We ran GGA-PBEsol on BaPdInSn (R3m, no. 160) and found that its calculated band gap is 0.00 eV.
We ran HSE06 hybrid DFT on In4Ga3P2As5 (R3m, no. 160) and found that its calculated band gap is 0.47 eV.
When zinc-blende CoN is calculated with SCAN, the calculated band gap is 0.00 eV.
We ran DFT-LDA on N3SO2F (Cc) (at 0.5 GPa) and found that its calculated band gap is 4.22 eV.
We ran DFT-LDA on In5Ga3N8 (Cm, no. 8) and found that its calculated band gap is 0.19 eV.
We ran r2SCAN+D3(BJ) on MgGa2GeN4 (Pmm2, no. 25) and found that its calculated band gap is 1.43 eV.
When Ni8Sn (I4/mmm, no. 139) (ε_biax = +1.5% in the (001) plane) is calculated with HSE03 (remark: doubtful: it relaxed to a cell whose proportions differ from the given one's by over 8%), the calculated band gap is 0.00 eV.
We ran DD-RSH-CAM on InGa2Al3As6 (P3m1, no. 156) (with the lattice vectors of InGa2Al3P6) and found that its calculated band gap is 1.61 eV.
We ran HSE06 hybrid DFT on TaRuP (F-43m, no. 216) and found that its calculated band gap is 1.27 eV.
In the lab, unstrained In2Te3 (F-43m) shows a band gap of 1.0 eV (298 K). We ran TM on Bi2Te3-type In2Te3 (under uniaxial strain of +3% in the [11-20] direction) and found that its calculated band gap is 0.00 eV.
We ran DSH on MgHg2Zn2S5 (R3m, no. 160) and found that its calculated band gap is 2.12 eV.
We ran sX-LDA on Mg3NBi (Pm-3m, no. 221) and found that its calculated band gap is 0.76 eV.
When AlBNAs (R3m, no. 160) (-3% (11-20) biaxial strain, out-of-plane dimension fixed) is calculated with revM11, the calculated band gap is 5.35 eV.
We ran r2SCANh on In4As2NP (Cm, no. 8) and found that its calculated band gap is 0.20 eV.
When BaSr2S3 (Immm, no. 71) is calculated with HSE06 hybrid DFT, the calculated band gap is 2.52 eV.
When ZrPd5Ga (P4/mmm) is calculated with r2SCAN meta-GGA, the calculated band gap is 0.00 eV.
We ran DFT-LDA on Cu3Au-type HfIr3 (strained +2.25% in shear between [001] and [110]) and found that its calculated band gap is 0.00 eV.
When Cu2InScO4 (C2/m, no. 12) (with the lattice vectors of Cu2InAlO4) is calculated with evGW0@r2SCAN, the calculated band gap is 2.92 eV.
In experiments on V2AlC (MAX phase), the band gap is 0 eV (metallic, no gap). We ran rVV10 on V2AlC (R3m, no. 160) and found that its calculated band gap is 0.00 eV.
When Sn2Si2Ge3C (Cmm2, no. 35) is calculated with r2SCAN meta-GGA, the calculated band gap is 0.00 eV.
When Mg4CdZnO6 (P-3m1, no. 164) is calculated with M06-HF, the calculated band gap is 11.64 eV.
We ran GGA-PBEsol on Pb3Sn2SeTe4 (I4mm, no. 107) (under uniaxial strain of +2.4% in the [100] direction) and found that its calculated band gap is 0.00 eV.
When ZnHfF6 (R-3, no. 148) (with the lattice vectors of ZnTiF6) is calculated with r2SCAN+D3(BJ), the calculated band gap is 7.00 eV.
Measurements on unstrained GaAs0.6P0.4 (alloy, F-43m) find a band gap of 1.91 eV (300 K). We ran M06-SX on Ga5P2As3 (C2, no. 5) (with the lattice vectors of In5P2As3) and found that its calculated band gap is 0.00 eV.
In experiments on WTe2 (Pmn21), the band gap is 0.07 eV (nanostructure, 1 layer, micro-focus laser ARPES at 30-40 K). We ran GW (G0W0@PBEsol) on 2H-WTe2 (P6_3/mmc, no. 194) and found that its calculated band gap is 1.07 eV.
When InB3Sb4 (Cm, no. 8) is calculated with r2SCAN+rVV10, the calculated band gap is 0.00 eV.
When Sc4SbS4 (I4/m) (on the lattice of Sc4AsS4) is calculated with r2SCAN meta-GGA, the calculated band gap is 0.00 eV.
When WOBr3 (C2/m, no. 12) (under uniaxial strain of +1% in the [100] direction) is calculated with rVV10, the calculated band gap is 0.00 eV.
When Pd4InGaAl4 (C2/m, no. 12) is calculated with r2SCAN meta-GGA, the calculated band gap is 0.00 eV.
We ran v2-sregTM on CsPdI3 (C2/m) and found that its calculated band gap is 1.31 eV.
When MgCu2GeTe4 (I-42m, no. 121) is calculated with HSE06 hybrid DFT, the calculated band gap is 0.99 eV.
We ran TASK on Sr3SnSe4 (Cmmm, no. 65) and found that its calculated band gap is 2.87 eV.